DFT results

delafossite ScCuO2 (space group R-3m) | r²SCANh | calculated largest energy gap near the Fermi level: 3.329 eV | calculated highest occupied to lowest unoccupied eigenvalue gap: 3.329 eV; vs expt.: optical gap = 3.88 eV (3-layer polytype, powder, UV-vis absorption spectra)
beta-TaNO (space group P21/c), Au substituting for Ta, 1 in 8 | hybrid DFT (HSE06) | calculated largest energy gap near the Fermi level: 1.781 eV | calculated highest occupied to lowest unoccupied eigenvalue gap: 1.781 eV; vs expt.: undoped TaNO (P21/c): band gap = 2.4 eV (powder, metal-loaded photocatalyst)
In₆Ga₂As₅Sb₃ (space group Cm, no. 8) | r²SCAN0 | calculated largest energy gap near the Fermi level: 1.045 eV | calculated highest occupied to lowest unoccupied eigenvalue gap: 1.045 eV
ZrV₂O₇ (space group Pa-3, no. 205), W replacing vanadium (W_V), substitution level 1/8 | SCAN0 | calculated largest energy gap near the Fermi level: 2.889 eV | largest local spin magnetic moment μ_spin: 0.783 μB; vs expt.: undoped ZrV2O7 (Pa-3): optical gap = 2.05 eV (ceramic, 298 K, UV-vis absorption)